YNiAs [#187] | DFT-r2SCAN | atomic volume 18.2 A^3/atom
Cs4PbNp3O12 [Im-3m] | r2SCAN+U | atomic volume 17.4 A^3/atom
Sc2CrGaC [#123] | DFT-r2SCAN | atomic volume 16.0 A^3/atom
Hf2Cr3Fe [#12] | DFT-r2SCAN | atomic volume 15.2 A^3/atom
Y8As4P3S [#166] | DFT-r2SCAN | atomic volume 23.6 A^3/atom
MgHf2N3 [Pnma] | DFT-r2SCAN | atomic volume 11.2 A^3/atom
Na4CdUO6 [#12] | DFT-r2SCAN | atomic volume 12.9 A^3/atom
Y17Al12 [#217] | DFT-r2SCAN | atomic volume 24.5 A^3/atom
La2CrO5 [Pnma] | r2SCAN+U | atomic volume 15.1 A^3/atom
Sc8Te [#189] | DFT-r2SCAN | atomic volume 24.4 A^3/atom
Hf3Pd4Si4 [#71] | DFT-r2SCAN | atomic volume 15.9 A^3/atom
C26H48Cl2P2Pd [#1] | r2SCAN+rVV10 | atomic volume 8.4 A^3/atom
Co2In2O7 [#141] | r2SCAN+U | atomic volume 10.1 A^3/atom
FePd4Cu3 [C2/m] | DFT-r2SCAN | atomic volume 13.5 A^3/atom
Pt9ZnGa2 [#123] | DFT-r2SCAN | atomic volume 14.9 A^3/atom
Rb2HgCdSb2 [P-6m2] | r2SCAN+rVV10 | atomic volume 36.2 A^3/atom
Na4NiTeO6 [P-1] | r2SCAN+U | atomic volume 11.4 A^3/atom; vs expt.: volume = 11.50 Å³/atom (293 K, diffraction)
B3S3Br3 [#14] | r2SCAN+rVV10 | atomic volume 24.6 A^3/atom; vs expt.: volume = 26.09 Å³/atom (diffraction)
La2Ni4Al5 [#69] | DFT-r2SCAN | atomic volume 17.5 A^3/atom
Rb3TcF8 [#186] | DFT-r2SCAN | atomic volume 17.2 A^3/atom
Cs3Tl2Br9 [#164] | r2SCAN+rVV10 | atomic volume 35.1 A^3/atom
MoRhP2 [#194] | DFT-r2SCAN | atomic volume 14.4 A^3/atom
ScHf3Ge4 [#6] | DFT-r2SCAN | atomic volume 18.3 A^3/atom
Hf6PdGa2 [#189] | DFT-r2SCAN | atomic volume 19.8 A^3/atom